Simulation summary

Task: estimate the r²SCAN0 result for cubic lanthanum hexaboride in No. 221.
Answer: formation energy per atom -0.6 eV atom⁻¹
In experiments on it, the formation enthalpy is -400 kJ/mol (cubic hexaboride).

Task: estimate the r²SCAN result for rhombohedral Zn2In2S5 in No. 160.
Answer: mean atomic volume 22 Å^3/atom
Measurements on Zn2In2S5 (R3m) find a volume of 22.00 Å³/atom (diffraction).

Task: estimate the rVV10 result for monoclinic InSb2S4Cl in No. 12.
Answer: formation energy per atom -0.5 eV atom⁻¹

Task: estimate the r²SCAN+rVV10 result for cubic neodymium zirconate in No. 227 (remark: without LO-TO splitting).
Answer: top zone-centre optical mode 758 1/cm

Q: What does LC-ωPBE give for monoclinic TlAsSe2 in No. 14 (on the r2SCAN+rVV10 structure)?
A: The calculated direct band gap is 5.52 eV.

Task: estimate the rev-vdW-DF2 result for monoclinic YCd4O(BO3)3 in No. 8.
Answer: formation energy per atom -2.1 eV atom⁻¹

Q: What does B3LYP give for filled skutterudite PrFe4P12 (remark: 4f moments left out)?
A: The μ_spin(Fe) is 0.11 μB.

Q: What does HSEsol give for orthorhombic molybdenum tribromide in No. 59?
A: The mean atomic volume is 31 Å^3/atom.
In the lab, it shows a volume of 28.70 Å³/atom (298 K, diffraction).

Task: estimate the HSE06+D3 result for Fe2Ge3 in P-4c2.
Answer: mean atomic volume 14 Å^3/atom

Q: What does r²SCAN give for RbCu2VS4 in Ama2?
A: The calculated band gap is 1.3 eV.
Measurements on it find a band gap of 1.45 eV (optical measurement).

Task: estimate the evGW0 result for rhombohedral KBOC in No. 160 (on the r2SCAN structure).
Answer: calculated direct band gap 9.37 eV

Q: What does vdW-DF3-opt2 give for cesium silver antimony chloride double perovskite?
A: The formation energy per atom is -1.5 eV atom⁻¹.